Simulation summary

When Mg2STe (P3m1) is calculated with DFT-r2SCAN, the lowest optical phonon at the zone centre (negative if imaginary) is 26.56 cm⁻¹.
We ran B1WC on 3R-molybdenum(IV) telluride (P = 6 GPa) and found that its calculated smallest direct gap is 1.871 eV. When MoTe2 (P63/mmc) at ambient pressure is measured, the smallest direct gap is 1.03 eV (room-temperature photoluminescence).
When Sr2CaRuSe6 (#87) is calculated with DFT-HSE06 (remark: doubtful), the calculated band gap is 0.9 eV.
When B-type scandium sesquioxide (#12) (uniaxial strain ∥ [001]: -1.5%) is calculated with rigid-ion Morse (force field), the volume is 12 Å³ per atom. When unstrained Sc2O3 (Ia-3) is measured, the volume is 11.96 Å³/atom (diffraction).